Calculated properties

- metallic silver (Im3̄m), +3.6% uniaxial strain along [001]: DFT-LDA mean atomic volume 16.3 Å^3/atom [observed: unstrained Ag (Fm-3m): volume = 17.06 Å³/atom (diffraction)]
- TiGa2 (Cmmm): r2SCAN meta-GGA mean atomic volume 15.4 Å^3/atom
- Ni₅Sc (P6/mmm): MACE-MPA-0 (machine-learned potential) mean atomic volume 12.9 Å^3/atom [observed: volume = 12.34 Å³/atom (diffraction)]
- FeMnSi₄ (P4/mmm): WC average DOS within approximately ±0.2 eV of the Fermi level 0.576 states/eV per atom, spin polarisation near the Fermi level -24.63 %, largest atomic spin magnetic moment 0.293 μ_B
- La2CuSn6 (Amm2), +1% biaxial strain in the (001) plane: GGA-PBEsol average DOS within approximately ±0.2 eV of the Fermi level 0.275 states/eV per atom, strain energy 2.031 meV per atom, avg. in-plane stress (+ = tension) 1.262 GPa
- AgNiS₂ (P6₃/mmc), +1.5% biaxial strain in the (0001) plane: r2SCAN meta-GGA R(589 nm) 49.27 %, n at 589 nm 3.210, 589 nm extinction coefficient 2.754, n at 193 nm 1.285, 193 nm extinction coefficient 1.103
- NbSe₆Te₂W₃ (P3m1): rev-vdW-DF2 average DOS within approximately ±0.4 eV of the Fermi level 0.284 states/eV per atom
- Br₆ClCu₃I₂ (C2/m): r2SCAN meta-GGA E_f -0.30 eV atom⁻¹
- δ′-niobium(III) nitride, +2.25% shear strain between [0001] and [1-100]: DFT-LDA average DOS within approximately ±0.2 eV of the Fermi level 0.212 states/eV per atom, Fermi velocity averaged over the Fermi surface 4.437 10⁵ m/s
- 3R-moly disulfide, +1.5% shear strain between [1-100] and [0001]: HSE06+D3 mean distance to the closest neighbouring atom 2.380 angstrom, min. Mo–1NN distance 2.380 angstrom, longest Mo bond length in the first coordination shell 2.382 angstrom
- Cr₅Mn (Cmmm): PET-OMat-S (machine-learned potential) E_f 0.01 eV atom⁻¹
- germanium carbide (P6₃/mmc), -2.4% uniaxial strain along [0001]: DFT-LDA mean atomic volume 15.1 Å^3/atom
- γ-CuTi, +2.25% shear strain between [110] and [001]: HSE12s calculated band gap Eg 0.00 eV
- Pb₂S₄SnZn (Pm), at 2 GPa: HSE06 hybrid DFT calculated band gap Eg 1.57 eV
- ZrV2C (Cmcm), +1.2% biaxial strain in the (010) plane: v2-sregTM average DOS within approximately ±0.2 eV of the Fermi level 0.751 states/eV per atom
- S₂Se₆Sn₃Ta (P3m1), at 1.5 GPa: vdW-DF2 average DOS within approximately ±0.4 eV of the Fermi level 0.218 states/eV per atom
- neptunium(III) bromide (P6₃/m): SevenNet-0+D3(BJ) (machine-learned potential) E_f -1.47 eV atom⁻¹ [observed: formation enthalpy = -725 kJ/mol (hexagonal, 298 K)]
- Cd₂CuScTe₄ (I4̄2m): HSE03 calculated band gap Eg 1.88 eV
- Co₄Sc₂TiZr (P4/mmm), +3.6% biaxial strain in the (100) plane: PBEsol+DMFT calculated band gap Eg 0.00 eV
- Ag15P4S16Cl3 (I-43d): HSE06 hybrid DFT calculated direct gap Eg,dir 2.564 eV
- Ir3Au5 (P4/mmm), on the lattice of Ir3Rh5: r2SCAN-L average DOS within approximately ±0.2 eV of the Fermi level 1.095 states/eV per atom
- CLa₂Mg₂Sb₂ (I4/mmm): r2SCAN meta-GGA compression modulus 58 GPa
- C₁₂H₃₆Br₂P₄Tc (I4̄2m), at 3 GPa: rVV10 mean atomic volume 8.4 Å^3/atom
- BiPdRh (P4/nmm): HISS lowest Γ-point phonon frequency excluding acoustic modes (imaginary reported as negative) 54.61 1/cm
- Mo₂N₅W₃ (Cm): GGA-PBEsol mean atomic volume 10.0 Å^3/atom
- Co₃GePdSi₃ (R3), at 20 GPa: HSE06 hybrid DFT calculated band gap Eg 0.00 eV
- PtZr₃ (Cmcm): GGA-PBEsol E_f -0.57 eV atom⁻¹
- S₃Se₂Zn₅ (Cm): r2SCAN meta-GGA mean atomic volume 20.8 Å^3/atom
- Co₇Fe₂Pt₃ (Cm), -1% biaxial strain in the (001) plane: HSE06 hybrid DFT average DOS within approximately ±0.4 eV of the Fermi level 0.324 states/eV per atom, spin polarisation near the Fermi level -35.36 %, largest atomic spin magnetic moment 3.384 μ_B
- Ba5Ga5Cd (P-6m2): PET-OMAD-S (machine-learned potential) mean atomic volume 30.1 Å^3/atom
- Ag₇Ga₂ (P3̄m1), -1% uniaxial strain along [0001]: r2SCAN meta-GGA average lateral strain 0.290 %
- Al₄B₂InN₇ (R3m): PET-MAD-S 1.6 (machine-learned potential) E_f -0.98 eV atom⁻¹